With PBE, we obtain for orthorhombic BaF2 (space group Pnma) an average volume per atom of 19.1 A^3/atom. In the lab, BaF2 (Fm-3m) shows a volume of 19.86 Å³/atom (diffraction).

With PBEsol, we obtain for Sc4ZnMgSe8 (space group F-43m) (ε_biax = -3% in the (001) plane) an average volume per atom of 23.2 A^3/atom.

With LDA, we obtain for CsNaF2 (space group P4/mmm) an average volume per atom of 20.2 A^3/atom.

Calculations on ordered Sn1.5Ge0.5C (space group P3m1) with r2SCAN yield an average volume per atom of 20.5 A^3/atom.

Calculations on Al3Cu (space group P-3m1) with PBE yield an average volume per atom of 15.1 A^3/atom.

Calculations on Mn5B2Si (space group I4/mcm) with PBEsol yield an average volume per atom of 9.5 A^3/atom.

Calculations on GeSiCSn (space group Pmn21) with PBEsol yield an average volume per atom of 16.8 A^3/atom.

With optB86b-vdW, we obtain for indium monosulfide (InS) (space group R3m) (P = 1.5 GPa) an average volume per atom of 25.3 A^3/atom. In the lab, InS (Pnnm) at ambient pressure shows a volume of 23.29 Å³/atom (diffraction).

Calculations on LuSH (space group P4/nmm) with PBE yield an average volume per atom of 14.5 A^3/atom.

With PBEsol, we obtain for B2SbAs (space group Pm) an average volume per atom of 15.7 A^3/atom.

With PBE, we obtain for 6H-silicon carbide (ε_biax = -1.6% in the (0001) plane) an average volume per atom of 10.2 A^3/atom. In experiments on unstrained SiC (6-layer polytype, P63mc), the volume is 10.36 Å³/atom (diffraction).

Calculations on Cu3In2YO6 (space group C2/m) (uniaxial strain ε = +2.4% along [001]) with PET-OMAD-S (machine-learned potential) yield an average volume per atom of 14.2 A^3/atom.

Calculations on NiPtGeSi (space group Pmc21) (uniaxial strain ε = +1% along [001]) with PET-MAD-S 1.6 (machine-learned potential) yield an average volume per atom of 14.2 A^3/atom.

With PBE, we obtain for berlinite-type gallium phosphate an average volume per atom of 13.6 A^3/atom. Experiment gives it a volume of 12.74 Å³/atom (293 K, diffraction).

Calculations on TiLaSO6 (space group P312) with PBE yield an average volume per atom of 12.5 A^3/atom.

Calculations on ordered In0.6Al0.4As (space group Cm) with PBEsol yield an average volume per atom of 25.9 A^3/atom.

With r2SCAN, we obtain for HfAl2PbO6 (space group P4/mmm) an average volume per atom of 10.1 A^3/atom.

With PET-OMat-S (machine-learned potential), we obtain for NbMg14Ca (space group P-6m2) an average volume per atom of 23.1 A^3/atom.

With r2SCAN, we obtain for MnCrEu2Sb4 (space group Imm2) an average volume per atom of 26.4 A^3/atom.

With PBE+D3(BJ), we obtain for scandium(III) telluride (Sc2Te3) (space group R-3m) an average volume per atom of 28.4 A^3/atom. In experiments on Sc2Te3 (Fddd), the volume is 29.41 Å³/atom (298 K, diffraction).

With MACE-MPA-0 (machine-learned potential), we obtain for cadmium metastannate (CdSnO3) (space group C2/m) an average volume per atom of 14.1 A^3/atom.

With PBE, we obtain for TiGe3O8 (space group Immm) an average volume per atom of 10.0 A^3/atom.

Calculations on Al4N3P (space group P-6m2) with LDA (remark: doubtful: it relaxed to a cell whose proportions differ from the given one's by over 8%) yield an average volume per atom of 16.7 A^3/atom.

With PBE, we obtain for Al2Ga3InN6 (space group Cm) an average volume per atom of 12.0 A^3/atom.